A Cd(Sc) center in GaN3ScY (P3m1) (1 in 4) was studied in r2SCAN+rVV10, where its substitution energy E_sub equals 6.45 eV. An Au(Cu) center in Al3Cu2 (P-3m1) (1 in 12) was studied in MS2 (remark: doubtful: it includes the strain energy of another functional's geometry), where its substitution energy E_sub equals -0.33 eV. Within PBEsol, zinc-blende ZnSe is found to have a ΔH_f of -0.67 eV per atom. Experimentally, it has a formation enthalpy of -168 kJ/mol (cubic). Within LAK, HfTiW2O8 (P1) (remark: doubtful: it includes the strain energy of another functional's geometry) is found to have a ΔH_mix relative to HfWO4 (Pc) and TiWO4 (Pc) of 2.835 meV per atom. Within PET-OMat-S (machine-learned potential), trimagnesium diarsenide (Mg3As2) (Pn-3m) is found to have a volume of 24.1 Å^3/atom. In experiments on it, the volume is 22.70 Å³/atom (diffraction). Within PBEsol, a C(i)^{0} center in CMn3W3 (Fd-3m) (28-atom cell) is found to have a largest displacement of a host atom of 0.503 Å. Within PBE, a nanosheet of Hf4S10Zr is found to have an E_vac − E_VBM of 6.23 eV. PtCuAl4 (I422) was studied in PBE, where its unit-cell edge length a equals 6.135 Å and its lattice constant c equals 4.995 Å.